[BLYP] NaCdP (space group P63mc, hexagonal): elastic modulus C44 = 6.09 GPa, ν (Hill average) = 0.271, polycrystalline longitudinal elastic wave velocity vl = 3.639 km s⁻¹, polycrystalline transverse sound velocity = 2.040 km s⁻¹, θD from elastic constants = 223.6 K
[SevenNet-l3i5+D3(BJ) (machine-learned potential)] ScLuO3 (space group P3m1, trigonal) (remark: doubtful: the cell is unstable against strain in DFT): elastic modulus C44 = 90.93 GPa, ν (Hill average) = 0.383, polycrystalline longitudinal elastic wave velocity vl = 5.401 km s⁻¹, polycrystalline transverse sound velocity = 2.352 km s⁻¹, θD from elastic constants = 348.1 K
[PET-MAD-S 1.6 (machine-learned potential)] NbMoN2 (space group P-3m1, trigonal): elastic modulus C44 = 262.8 GPa
[GFN1-xTB (tight binding)] wurtzite InP (space group P63mc): elastic modulus C44 = 20.27 GPa, ν (Hill average) = 0.333, Vickers hardness (empirical model) = 3.850 GPa, polycrystalline longitudinal elastic wave velocity vl = 4.737 km s⁻¹, polycrystalline transverse sound velocity = 2.372 km s⁻¹, θD from elastic constants = 265.0 K; vs experimental value: InP (F-43m): Knoop hardness = 5.4 GPa, longitudinal speed of sound = 5.16 km/s, transverse speed of sound = 3.08 km/s; InP (zincblende, F-43m): Poisson's ratio = 0.369 (single crystal, 300 K, stress and transverse strain within {111} plane, from measured elastic constants, ultrasonic wave velocities), Debye temperature = 321 K (0 K)
[SevenNet-l3i5 (machine-learned potential)] GeSi4C5 (space group R3m, rhombohedral): elastic modulus C44 = 105.0 GPa, ν (Hill average) = 0.247, Vickers hardness (empirical model) = 18.68 GPa, polycrystalline longitudinal elastic wave velocity vl = 9.911 km s⁻¹, polycrystalline transverse sound velocity = 5.742 km s⁻¹, θD from elastic constants = 857.1 K
[PET-MAD-S 1.6+D3(BJ) (machine-learned potential)] Li2BiVO6 (space group R3, rhombohedral): elastic modulus C44 = 52.49 GPa, ν (Hill average) = 0.273, polycrystalline longitudinal elastic wave velocity vl = 5.704 km s⁻¹, polycrystalline transverse sound velocity = 3.188 km s⁻¹, θD from elastic constants = 488.1 K
[SevenNet-0 (machine-learned potential)] Li2CaMgP2O8 (space group P-3, trigonal): elastic modulus C44 = 45.79 GPa, ν (Hill average) = 0.304, polycrystalline longitudinal elastic wave velocity vl = 6.823 km s⁻¹, polycrystalline transverse sound velocity = 3.623 km s⁻¹, θD from elastic constants = 546.2 K
[SevenNet-0 (machine-learned potential)] Cd2Ge2N3Cl3 (space group R3, rhombohedral): elastic modulus C44 = 7.32 GPa, ν (Hill average) = 0.353
[SevenNet-l3i5 (machine-learned potential)] HfMoN2 (space group P-3m1, trigonal): elastic modulus C44 = 91.18 GPa, ν (Hill average) = 0.372, polycrystalline longitudinal elastic wave velocity vl = 6.554 km s⁻¹, polycrystalline transverse sound velocity = 2.957 km s⁻¹, θD from elastic constants = 443.2 K
[EAM (force field)] Fe6PtNi (space group P4/mmm) (remark: doubtful: it relaxed to a cell whose proportions differ from the given one's by over 8%): elastic modulus C44 = 124.1 GPa, ν (Hill average) = 0.319, polycrystalline longitudinal elastic wave velocity vl = 5.309 km s⁻¹, polycrystalline transverse sound velocity = 2.737 km s⁻¹, θD from elastic constants = 403.9 K
[DFT-PBEsol] titanium nitride, same cell size and shape as ZrN: elastic modulus C44 = 127.8 GPa, ν (Hill average) = 0.128, polycrystalline longitudinal elastic wave velocity vl = 6.847 km s⁻¹, polycrystalline transverse sound velocity = 4.473 km s⁻¹, θD from elastic constants = 641.0 K; vs experimental value: unstrained TiN (B1, Fm-3m): Debye temperature = 636 K (calorimetric, computed per mole of metal atoms, not per mole of all atoms, low-temperature specific heat); unstrained TiN (cubic, Fm-3m): Poisson's ratio = 0.19
[CHGNet 0.3.0+D3(BJ) (machine-learned potential)] CdZnSSe (space group P3m1), on the lattice of HgZnSSe: elastic modulus C44 = 6.02 GPa, ν (Hill average) = 0.422, polycrystalline longitudinal elastic wave velocity vl = 3.558 km s⁻¹, polycrystalline transverse sound velocity = 1.306 km s⁻¹, θD from elastic constants = 152.6 K
[PET-OMat-S+D3(BJ) (machine-learned potential)] AlP (space group R-3m): elastic modulus C44 = 35.93 GPa, ν (Hill average) = 0.272, Vickers hardness (empirical model) = 6.363 GPa, polycrystalline longitudinal elastic wave velocity vl = 7.619 km s⁻¹, polycrystalline transverse sound velocity = 4.266 km s⁻¹, θD from elastic constants = 514.2 K; vs experimental value: AlP (F-43m): Debye temperature = 687 K (300 K); AlP (zincblende, F-43m): Vickers hardness = 9.4 GPa
[DFT (LDA)] Zn2AsBr (space group R3m, rhombohedral) (remark: doubtful): elastic modulus C44 = 9.33 GPa, ν (Hill average) = 0.376, polycrystalline longitudinal elastic wave velocity vl = 3.348 km s⁻¹, polycrystalline transverse sound velocity = 1.492 km s⁻¹, θD from elastic constants = 174.9 K
[MACE-MPA-0 (machine-learned potential)] Ti4Al3C6 (space group P63/mmc, hexagonal): elastic modulus C44 = 143.1 GPa, ν (Hill average) = 0.245, polycrystalline longitudinal elastic wave velocity vl = 10.04 km s⁻¹, polycrystalline transverse sound velocity = 5.837 km s⁻¹, θD from elastic constants = 873.4 K
[SevenNet-0+D3(BJ) (machine-learned potential)] 6H-zinc selenide, starting from the P63mc structure: elastic modulus C44 = 19.44 GPa, E − EWZ = -2.67 meV per atom, ν (Hill average) = 0.345, polycrystalline longitudinal elastic wave velocity vl = 4.243 km s⁻¹, polycrystalline transverse sound velocity = 2.065 km s⁻¹, θD from elastic constants = 243.8 K; vs experimental value: ZnSe (F-43m): Poisson's ratio = 0.28 (polycrystal, CVD), longitudinal speed of sound = 4.27 km/s (298 K), transverse speed of sound = 2.46 km/s; ZnSe (cubic, F-43m): Debye temperature = 270 K (single crystal)
[DFT-PBE] fcc rhenium: elastic modulus C44 = 211.9 GPa, ν (Hill average) = 0.292, polycrystalline longitudinal elastic wave velocity vl = 5.440 km s⁻¹, polycrystalline transverse sound velocity = 2.947 km s⁻¹, θD from elastic constants = 397.2 K; vs experimental value: Re (P63/mmc): longitudinal speed of sound = 5.36 km/s (298 K), Debye temperature = 430 K (calorimetric, low-temperature limit); Re (hcp, P63/mmc): transverse speed of sound = 2930 m/s, or 2.93 km/s; Re (hexagonal, P63/mmc): Poisson's ratio = 0.26 (polycrystal, derived from measured elastic moduli)
[PET-OMat-S (machine-learned potential)] HfRu2VO8 (space group P-4m2, tetragonal): elastic modulus C44 = 30.28 GPa, ν (Hill average) = 0.385, polycrystalline longitudinal elastic wave velocity vl = 6.022 km s⁻¹, polycrystalline transverse sound velocity = 2.605 km s⁻¹, θD from elastic constants = 376.8 K
[SevenNet-0 (machine-learned potential)] Pb6Se5Te (space group P3m1, trigonal): elastic modulus C44 = 6.72 GPa, ν (Hill average) = 0.422
[PET-OMat-S (machine-learned potential)] Li5ScN2Te (space group P4/mmm, tetragonal): elastic modulus C44 = 18.67 GPa
[SevenNet-0+D3(BJ) (machine-learned potential)] wurtzite cadmium selenide (space group P63mc, hexagonal): elastic modulus C44 = 10.08 GPa, ν (Hill average) = 0.395, polycrystalline longitudinal elastic wave velocity vl = 3.450 km s⁻¹, polycrystalline transverse sound velocity = 1.436 km s⁻¹, θD from elastic constants = 157.8 K; vs experimental value: C44 = 13.2 GPa (at room temperature, on a single crystal), Poisson's ratio = 0.37, longitudinal speed of sound = 3.57 km/s (single crystal, low temperature, resonant Brillouin scattering), transverse speed of sound = 1540 m/s (hexagonal, class 6mm, piezoelectrically stiffened shear mode v4D), Debye temperature = 182 K
[PET-OMat-S (machine-learned potential)] MnFe2Ni9 (space group P-3m1, trigonal): elastic modulus C44 = 81.10 GPa
[DFT-PBE] wurtzite beryllium telluride (remark: doubtful): elastic modulus C44 = 32.84 GPa, ν (Hill average) = 0.351, polycrystalline longitudinal elastic wave velocity vl = 5.831 km s⁻¹, polycrystalline transverse sound velocity = 2.790 km s⁻¹, θD from elastic constants = 330.9 K
[MACE-MPA-0 (machine-learned potential)] In2PAs (space group P-4m2): elastic modulus C44 = 34.18 GPa, ν (Hill average) = 0.323, Vickers hardness (empirical model) = 3.683 GPa, polycrystalline longitudinal elastic wave velocity vl = 4.341 km s⁻¹, polycrystalline transverse sound velocity = 2.218 km s⁻¹, θD from elastic constants = 243.4 K
[PET-OMat-S (machine-learned potential)] TlAg2PS4 (space group I-42m, tetragonal): elastic modulus C44 = 7.91 GPa, ν (Hill average) = 0.387, polycrystalline longitudinal elastic wave velocity vl = 3.092 km s⁻¹, polycrystalline transverse sound velocity = 1.330 km s⁻¹, θD from elastic constants = 156.2 K
[DFT (r2SCAN)] indium nitride: elastic modulus C44 = 50.60 GPa, ν (Hill average) = 0.317, Vickers hardness (empirical model) = 8.566 GPa, polycrystalline longitudinal elastic wave velocity vl = 5.559 km s⁻¹, polycrystalline transverse sound velocity = 2.881 km s⁻¹, θD from elastic constants = 383.8 K; vs experimental value: Vickers hardness = 11.2 GPa, Debye temperature = 660 K (wurtzite, calorimetric, calorimetry); InN (P63mc): C44 = 55 GPa (film, grazing-incidence inelastic x-ray scattering)
[MEAM (force field)] Fe2CoMn (space group R-3m, rhombohedral): elastic modulus C44 = 43.19 GPa, ν (Hill average) = 0.362, polycrystalline longitudinal elastic wave velocity vl = 5.573 km s⁻¹, polycrystalline transverse sound velocity = 2.590 km s⁻¹, θD from elastic constants = 381.9 K
[DFT-PBEsol] Ni7Au (space group Fm-3m, cubic): elastic modulus C44 = 128.0 GPa, largest atomic spin magnetic moment = 0.701 μ_B, ν (Hill average) = 0.315, polycrystalline longitudinal elastic wave velocity vl = 5.539 km s⁻¹, polycrystalline transverse sound velocity = 2.876 km s⁻¹, θD from elastic constants = 427.2 K
[DFT-PBEsol] molybdenum: elastic modulus C44 = 106.0 GPa; vs experimental value: C44 = 109.2 GPa (bcc, 298 K)
[DFT-PBE] Pt (space group Fm-3m): elastic modulus C44 = 65.71 GPa, ν (Hill average) = 0.396, polycrystalline longitudinal elastic wave velocity vl = 3.925 km s⁻¹, polycrystalline transverse sound velocity = 1.631 km s⁻¹, θD from elastic constants = 219.8 K; vs experimental value: C44 = 76.5 GPa (single crystal, 300 K), Poisson's ratio = 0.39 (298 K), longitudinal speed of sound = 3.96 km/s (polycrystal, 293 K), transverse speed of sound = 1681 m/s (polycrystal, 293 K), Debye temperature = 230 K (approximate value)
[PBE+D3(BJ)] BiSbSe3 (space group R3m, rhombohedral): elastic modulus C44 = 30.24 GPa
[PET-OMat-S (machine-learned potential)] CuFePt3Ni3 (space group P-4m2): elastic modulus C44 = 97.26 GPa, ν (Hill average) = 0.322, polycrystalline longitudinal elastic wave velocity vl = 4.528 km s⁻¹, polycrystalline transverse sound velocity = 2.323 km s⁻¹, θD from elastic constants = 329.8 K